Calculations on orthorhombic MnNa₂H₂O (Cmc2₁) with DFT (r2SCAN) yield a ΔHf of -0.80 eV atom⁻¹. With r²SCAN+rVV10, we obtain for monoclinic Fe₄NaS₄ (P2/m) a maximum local magnetic moment of 3.07 μB and a μ0M of 0.00 T. With DFT (PBE), we obtain for orthorhombic BiYSe₃ (Pnma) a V/N of 27.1 A^3/atom. Calculations on monoclinic NbTlO₄ (P2/c) with DFT (r2SCAN) yield a ΔHf of -2.04 eV atom⁻¹. Calculations on monoclinic CrFeNaO₅ (C2/c) with r²SCAN+U yield a ΔHf of -1.78 eV atom⁻¹. Calculations on trigonal ordered Ta₁.₅Nb₀.₅GaC (P3m1) with DFT (r2SCAN) yield a V/N of 14.2 A^3/atom. Calculations on Sc8Rh7 (Pm-3m) with DFT (PBE) yield a theoretical density of 6.69 g/cm^3, an energy relative to competing phases of 37 meV per atom, a cohesive energy per atom of 5.78 eV atom⁻¹ and an electronic density of states at the Fermi level N(EF) of 0.63 per eV per atom. With r²SCAN+rVV10, we obtain for tetragonal BiNa₂Sb (P4/mmm) a modulus of rigidity (G) of 16 GPa and a Young's modulus of 42 GPa. With r²SCAN+rVV10, we obtain for monoclinic GaCd₃Sb₃ (P2₁/c) a V/N of 29.5 A^3/atom. With DFT (r2SCAN), we obtain for orthorhombic NiZrB₂ (Pnma) a theoretical density of 6.83 g/cm^3, an energy relative to competing phases of 74 meV per atom, a cohesive energy per atom of 6.44 eV atom⁻¹ and an electronic density of states at the Fermi level N(EF) of 0.46 per eV per atom. With r²SCAN+U, we obtain for monoclinic FeCuF₅ (C2) a theoretical density of 4.30 g/cm^3 and an energy relative to competing phases of 58 meV per atom. Calculations on cubic In₂HgSe₄ (Fd3̄m) with hybrid DFT (HSE06) yield a calculated min. direct gap of 0.64 eV. Experiment gives In2HgSe4 (I-4) a band gap of 1.58 eV (experimental column of Table 2). With DFT (r2SCAN), we obtain for τ-boride Co₂₁Ta₂B₆ (remark: the crystal is unstable) an energy released in the reaction with solid sulfur of 1.32 eV per S atom. With DFT (r2SCAN), we obtain for cubic AlCo₃Mn₄ (Im3̄m) a V/N of 12.1 A^3/atom. Calculations on rhombohedral CaRb₃AsI₂ (R3m) with DFT (r2SCAN) yield a theoretical density of 3.34 g/cm^3, an energy relative to competing phases of 115 meV per atom and a cohesive energy per atom of 2.71 eV atom⁻¹. Calculations on Na5LaP8O24 (P422) with DFT (r2SCAN) yield a theoretical density of 3.08 g/cm^3, an energy relative to competing phases of 13 meV per atom and a cohesive energy per atom of 5.26 eV atom⁻¹. With r²SCAN+rVV10, we obtain for belloite (CuOHCl) a net spin moment of 0.00 μB per atom. With r²SCAN+rVV10, we obtain for orthorhombic MnCoCsS₃ (C222₁) a net spin moment of 0.00 μB per atom. Calculations on orthorhombic Mn₅Zr₅Si₅H₃ (Pmmn) with DFT (r2SCAN) yield a maximum local magnetic moment of 2.41 μB, a μ0M of 0.00 T, an absolute DOS spin polarization at EF of 0.0 % and an energy advantage of parallel spin alignment over the best alternative arrangement of -5 meV per magnetic atom. Calculations on tetragonal Ir₂Co₂TmB₄ (P4₂) with DFT (PBE) yield a modulus of rigidity (G) of 97.7 GPa and a Young's modulus of 257 GPa. With DFT (r2SCAN), we obtain for Li2ScTl (Fm-3m) a V/N of 17.8 A^3/atom. Calculations on orthorhombic MnAgF₃ (Pnma) with DFT (r2SCAN) yield a theoretical density of 5.47 g/cm^3, an energy relative to competing phases of 67 meV per atom and a cohesive energy per atom of 3.95 eV atom⁻¹. Calculations on scheelite-type ScLiF₄ with hybrid DFT (HSE06) yield a calculated energy gap of 8.84 eV. With r²SCAN+rVV10, we obtain for tetragonal PdF₄ (I4₁md) a ΔHf of -1.39 eV atom⁻¹. Calculations on orthorhombic LiO₂ with r²SCAN+rVV10 yield a maximum local magnetic moment of 0.26 μB, a μ0M of 0.00 T and an energy advantage of parallel spin alignment over the best alternative arrangement of -20 meV per magnetic atom. Calculations on monoclinic Cu₂CaTeBr₂ (C2/m) with HSEsol yield a ΔHf of -1.20 eV atom⁻¹. Calculations on trigonal CsTa₃O₁₂Se₂ (P3̄m1) with hybrid DFT (HSE06) yield a V/N of 16.1 A^3/atom. Measurements on it find a volume of 15.47 Å³/atom (293 K, diffraction). Calculations on trigonal Bi₂BaO₆ (P3̄1m) with G₀W₀@r²SCAN yield an offset of the lowest direct bandgap above the fundamental bandgap in one-shot GW before excitonic corrections of 0.07 eV. Calculations on orthorhombic CuGeTa₄Te₄ (Ibam) with DFT (PBE) yield a ΔHf of -0.26 eV atom⁻¹. Calculations on tetragonal SrB₂O₈H₈ (P4/nnc) with r²SCAN+rVV10 yield a net spin moment of 0.00 μB per atom. With r²SCAN+rVV10, we obtain for Pb(BF4)(PF6) (P1) a theoretical density of 4.59 g/cm^3, an energy relative to competing phases of 15 meV per atom and a cohesive energy per atom of 4.56 eV atom⁻¹. With hybrid DFT (HSE06), we obtain for tetragonal NbTlCs₂Te₄ (I4̄2d) a calculated energy gap of 2.28 eV.